Simulation summary

[DFT-LDA] SnCuO2 [P4mm], nanosheet, 2 monolayers (remark: doubtful): work function Φ = 5.27 eV
[optB88-vdW] AlBN2, (11-20) thin film, roughly 7 angstroms thick, using the ordered phase's crystallographic axes, outermost aluminum atoms replaced by scandium: calculated direct band gap = 1.929 eV
[r²SCAN] Fe3O4 [Fd-3m], nickel atom occupying an iron lattice site (4-fold site), on 1 of 12 sublattice sites (remark: not the ground state): mean density of states in a window of roughly ±0.4 eV centred on EF = 0.556 states/eV per atom, spin polarization near the Fermi level = -57.57 %, total spin moment ms of the cell = 54.05 μB, maximum local spin moment = 4.067 μB
[GGA-PBE] CaSeO4 [I41/a]: cell length a = 5.119 Å, cell parameter along the c axis = 11.89 Å, ρ_calc = 3.903 g/cc, nearest-neighbor distance averaged over all atoms = 1.809 Å, mean separation ⟨d⟩ between selenium and its 4 closest neighbors = 1.678 Å [lab value: a = 5.054, c = 11.678 Å (single crystal, single-crystal X-ray diffraction), density 3.93 g/cm³ (tetragonal)]
[DFT-LDA] rock-salt CsI, (110) face, slab thickness = 13.5 Å: calculated bandgap energy = 3.29 eV [lab value: bulk CsI (B2 (CsCl-type), Pm-3m): band gap 6.3 eV]
[GGA-PBE] SnSiGe2 [C2/m]: atomic volume = 25.7 Å³ per atom
[rev-vdW-DF2] W3Te5S [Cm]: average electron effective mass = 1.11 m_0
[GGA-PBEsol] In3SbBi2 [P3m1], neutral vacancy on the bismuth sublattice (site 1 of 2), 24-atom supercell: avg. 1NN radial relaxation around the defect (+ outward, − inward) = -0.421 Å, maximum atomic displacement in the host lattice = 0.679 Å
[r²SCAN] GeSi3 [P3m1], neutral antisite silicon on the germanium sublattice, 36-atom simulation cell, Ge-rich chemical potentials: E_form = -0.08 eV
[r²SCAN] Hg2ZnTeS2 [Cm], neutral zinc interstitial, 30-atom supercell: calculated largest energy gap near the Fermi level = 0.312 eV, calculated HOMO-LUMO energy gap ΔEHL = 0.312 eV
[GGA-PBEsol] CsO3Cl [P2_1/m], selenium atom occupying a chlorine lattice site, 12.5% Se doping: total spin moment ms of the cell = 1 μB, maximum local spin moment = 0.200 μB
[r²SCAN] HgZnS2 [P3m1], indium atom occupying a zinc lattice site, on 1 of 9 sublattice sites: cell length a = 4.006 Å, cell parameter along the c axis = 6.682 Å, mean distance between the dopant and its 4 nearest neighbours = 2.580 Å, atomic volume change ΔΩ/Ω0 = 2.515 %
[r²SCAN] Mg2GeSiO6 [R3], neutral Mg-on-Si antisite, 40-atom cell: total spin moment ms of the cell = 2 μB, maximum local spin moment = 0.192 μB
[GGA-PBEsol] W2B [I4/mcm]: mean density of states in a window of roughly ±0.2 eV centred on EF = 0.583 states/eV per atom
[GGA-PBE] Sn2SeS3 [R-3m]: ΔHf = -0.37 eV atom⁻¹
[GGA-PBE] Sc4GaN5 [R-3m], neutral vacancy on the scandium sublattice (site 2 of 2), 40-atom supercell (remark: doubtful: the moment doesn't fit the electron count, so bands are partly filled on this k-mesh): total spin moment ms of the cell = 1.156 μB, maximum local spin moment = 0.212 μB
[r²SCAN] beta-SiC, indium atom occupying a silicon lattice site, on 1 of 27 sublattice sites (remark: doubtful): total spin moment ms of the cell = 0.989 μB
[DFT-LDA] InAuSn8 [C222]: mean density of states in a window of roughly ±0.4 eV centred on EF = 0.395 states/eV per atom
[PET-OMAD-S (machine-learned potential)] Ga2NP [P3m1], tellurium atom occupying a phosphorus lattice site, on 1 of 9 sublattice sites: energy of substitution = 1.24 eV
[rSCAN] Li2MnSiO4 [Fmm2]: calculated largest energy gap near the Fermi level = 2.740 eV, calculated HOMO-LUMO energy gap ΔEHL = 2.740 eV
[GGA-PBEsol] BaNi2As2 [C2/m]: shortest interatomic distance d_min = 2.322 Å
[r2SCAN+D4] SrCu2O3 [Pmmn], (100) surface, 6.0 Å film (remark: doubtful): mean density of states in a window of roughly ±0.2 eV centred on EF = 0.584 states/eV per atom
[GGA-PBEsol] antiperovskite Y3TlC [Pm-3m], neutral Y-on-Tl antisite, 40-atom cell: total spin moment ms of the cell = 4.003 μB
[RPBE] RbAsF6 [R-3], (11-20) face, slab thickness = 3.9 Å (remark: doubtful: it includes the strain energy of another functional's geometry): specific surface energy = 0.05 J m-2